LaPtGe2Si (I4mm), on the lattice of LaNiGe2Si
functional: GGA-PBEsol
DOS near EF (about ±0.2 eV): 0.273 states/eV per atom
unscreened plasma energy averaged over polarisation directions: 4.691 eV
ab-plane unscreened plasma frequency: 5.370 eV
ωp ∥ c: 2.892 eV
direction-averaged ρλ: 17.63 10⁻¹⁶ Ω m²
ρλ perpendicular to the c-axis: 13.91 10⁻¹⁶ Ω m²

CsInO₂ (R3̄m)
functional: r2SCAN+rVV10
calculated band gap: 2.72 eV

CdIn2GeN4 (I-42m)
functional: PET-MAD-S 1.6+D3(BJ) (machine-learned potential)
elastic stiffness c44: 91.38 GPa
Poisson's ratio (Voigt–Reuss–Hill average): 0.324
aggregate compressional wave velocity VP: 5.776 km s⁻¹
vt (polycrystal): 2.949 km s⁻¹
Debye temperature derived from elastic moduli: 406.2 K

Co₂ZrGe₂ (I4/mmm), ε_biax = +1.6% in the (110) plane, all other strains zero
functional: PET-OMat-S (machine-learned potential)
remark: without LO-TO splitting
highest Γ-point phonon frequency: 310 cm⁻¹

fluorite-type PtSn₂, (111) in-plane biaxial strain of +1%
functional: r²SCAN
volume per atom: 22.9 Å3/atom
experiment: unstrained PtSn2 (Fm-3m): volume 22.25 Å³/atom (diffraction)

CsN3 (R-3m)
functional: PET-OMat-S (machine-learned potential)
remark: without LO-TO splitting
highest Γ-point phonon frequency: 2133 cm⁻¹
experiment: CsN3 (I4/mcm): highest zone-centre phonon 2022 cm⁻¹ (azide antisymmetric stretch (nu3), infrared active)

Cs₂AgSb (Cmcm)
functional: HSE
volume per atom: 43.2 Å3/atom

ZrSe2 (R-3m), -1.5% biaxial strain in the (0001) plane
functional: LDA
volume per atom: 24.2 Å3/atom

Al₃In₃SbAs₅ (Cm)
functional: GGA-PBEsol
aggregate compressional wave velocity VP: 4.402 km s⁻¹
vt (polycrystal): 2.424 km s⁻¹
Debye temperature derived from elastic moduli: 268.6 K

RhClI2 (C2/m)
functional: rVV10
ΔEf: -0.71 eV per atom

L12 Mn3Ge (Pm-3m)
functional: optB86b-vdW
volume per atom: 11.9 Å3/atom

CuGePTe (R3m)
functional: r²SCAN
volume per atom: 23.1 Å3/atom

Na₂Ga₂O₂SSe (Pm), (001) in-plane biaxial strain of +2%
functional: HISS
calculated smallest direct gap: 4.102 eV

ScMoSnN (P3̄m1)
functional: HSE
DOS near EF (about ±0.2 eV): 0.364 states/eV per atom

La₂RuPd (P4/mmm)
functional: GGA-PBEsol
bulk modulus K: 89 GPa

Na₆In₂As₃P (Cm)
functional: r2SCAN+D4
harmonic mean of the directional hole effective masses: 0.325 mₑ

TaCo₃ (Fmmm)
functional: LDA (VWN)
DOS near EF (about ±0.4 eV): 1.293 states/eV per atom
spin polarization near the Fermi level: -30.09 %
highest spin moment of any atom: 0.846 Bohr magnetons

beta-oxalic acid (C₂H₂O₄), at 4 GPa
functional: MACE-MPA-0+D3(BJ) (machine-learned potential)
volume per atom: 8.9 Å3/atom
experiment: C2H2O4 (P21/c) at ambient pressure: volume 9.65 Å³/atom (192 K, diffraction)

BiTaO4 (Cmc21)
functional: r²SCAN
εs: 186.9
experiment: BiTaO4 (phase not stated): static permittivity 43.5 (ceramic, at microwave frequency)

Cs₂KOBr (P4/mmm)
functional: MN12-SX
remark: doubtful: the run may have ended in a false, metastable or unconverged electronic or spin state
calculated band gap: 0.78 eV

MnPt5 (Cmmm), -1% biaxial strain in the (010) plane
functional: PBEsol+DMFT
largest persistent d-electron local moment in the paramagnet: 3.990 Bohr magnetons
maximum instantaneous local moment of a d shell: 4.092 Bohr magnetons

TaVCu₆Zn₄ (I4/mmm), at 15 GPa
functional: MACE-MPA-0 (machine-learned potential)
remark: without LO-TO splitting
highest Γ-point phonon frequency: 263 cm⁻¹

Sc3Au2Pt (P4/mmm)
functional: LDA
ΔEf: -0.98 eV per atom

LaCu₂Si₃ (P6/mmm)
functional: r²SCAN
min. optical phonon freq. at Γ (imag. as negative): 107.9 cm⁻¹

LaZnPO (R-3m)
functional: HSE03
CBM effective mass: 0.28 mₑ

Ti₆Al₂As (P6̄2m)
functional: HSE
calculated band gap: 0.00 eV

Sc4SnO8 (C2/m)
functional: MACE-MPA-0 (machine-learned potential)
bulk modulus K: 118 GPa

Mn4Zn3GaGe4 (Amm2)
functional: r²SCAN
magnetization M: 0.83 Bohr magnetons per atom

Rb2Li2SeTe (P4mm)
functional: GGA-PBEsol
volume per atom: 28.5 Å3/atom

Pb2Ge2PAs3 (C2), on the lattice of Cd2Ge2PAs3
functional: GGA-PBEsol
DOS near EF (about ±0.2 eV): 0.180 states/eV per atom

Tl₂Ga₂AlN₅ (R3m)
functional: HSEsol
CBM effective mass: 0.08 mₑ

Ba2Sr3LaCa6 (I4mm)
functional: GGA-PBEsol
ΔEf: 0.05 eV per atom